1. rhombohedral SrAgIn2 (R-3m): r2SCAN mean atomic volume 28.7 Å3/atom
2. orthorhombic WTa2Ru5 (Fmm2): HSE06 mean atomic volume 14.7 Å3/atom
3. orthorhombic InAl2PSb2 (Imm2): HSE06 mean atomic volume 27.8 Å3/atom
4. MgAg2SiTe4 (I-42m): HSE06 mean atomic volume 31.3 Å3/atom
5. Sr3CaPt2Cu2Al8 (Cm): r2SCAN mean atomic volume 21.4 Å3/atom
6. monoclinic Nb2Pt3S2Se8 (C2/m): r²SCAN+D3(BJ) mean atomic volume 21.1 Å3/atom
7. CaCu2Pd2Zn2 (Imm2): PBEsol mean atomic volume 15.3 Å3/atom
8. tetragonal Sr2Ir2GaGe (P4mm): vdW-DF-cx mean atomic volume 22.5 Å3/atom
9. trigonal BaNiO2 (P3_121): HSE06 mean atomic volume 16.6 Å3/atom [observed: BaNiO2 (Cmcm): volume = 15.58 Å³/atom (diffraction)]
10. monoclinic Fe6NiPtB8 (C2): PET-OMat-S (machine-learned potential) mean atomic volume 8.4 Å3/atom
11. orthorhombic VW3N4 (Imm2): PBEsol mean atomic volume 9.7 Å3/atom
12. tetragonal Hf4O5 (I4/m): PBEsol mean atomic volume 11.5 Å3/atom
13. tetragonal V2CrCo (P4/mmm): PET-OMat-S (machine-learned potential) mean atomic volume 12.1 Å3/atom
14. monoclinic Cs3TlGa2O6 (C2/m): r2SCAN mean atomic volume 15.9 Å3/atom
15. monoclinic PbCdSn2Se2S2 (C2/m): LDA mean atomic volume 24.3 Å3/atom
16. BaGeP2 (I-42d): PET-OMAD-S (machine-learned potential) mean atomic volume 25.2 Å3/atom
17. hexagonal B4As3P (P6_3mc): r2SCAN mean atomic volume 13.1 Å3/atom
18. monoclinic In2AlGa2P4As (Cm): PET-OMAD-S (machine-learned potential) mean atomic volume 22.6 Å3/atom
19. monoclinic NiWO4 (P2_1/c): r2SCAN mean atomic volume 10.8 Å3/atom [observed: NiWO4 (P2/c): volume = 10.65 Å³/atom (diffraction)]
20. monoclinic MoCu5 (P2/m): MACE-MPA-0 (machine-learned potential) mean atomic volume 12.7 Å3/atom
21. monoclinic Ca2V3O8 (C2/m): PBEsol (remark: doubtful) mean atomic volume 11.5 Å3/atom
22. La4Ga2Al (R-3m): r²SCAN+D3(BJ) mean atomic volume 28.9 Å3/atom
23. Sr2Ir4CuSb3 (P-4m2): PET-OMat-S (machine-learned potential) mean atomic volume 21.3 Å3/atom
24. monoclinic AcLaTl2TeSe3 (Pm): r2SCAN mean atomic volume 35.0 Å3/atom
25. tetragonal Fe8S4Te3Se (I4mm): rev-vdW-DF2 mean atomic volume 18.3 Å3/atom
26. tetragonal SiTe2 (P4_12_12): PBEsol (remark: doubtful: two programs disagree under PBEsol) mean atomic volume 31.3 Å3/atom
27. m-Li2ZrO3: vdW-DF-cx mean atomic volume 10.2 Å3/atom
28. Cu12GaGe3 (Fmm2): r2SCAN mean atomic volume 12.3 Å3/atom
29. triclinic Ir3Pt2Ni (P-1): SevenNet-l3i5 (machine-learned potential) mean atomic volume 14.4 Å3/atom
30. hexagonal Hf3O (P6_322): r2SCAN mean atomic volume 17.0 Å3/atom
31. Zr3Pd2NiAl3 (P-62m): MACE-MPA-0 (machine-learned potential) (remark: doubtful: it relaxed to a cell whose proportions differ from the given one's by over 8%) mean atomic volume 17.3 Å3/atom
32. hexagonal ZrCuGa (P-6m2): r2SCAN mean atomic volume 16.5 Å3/atom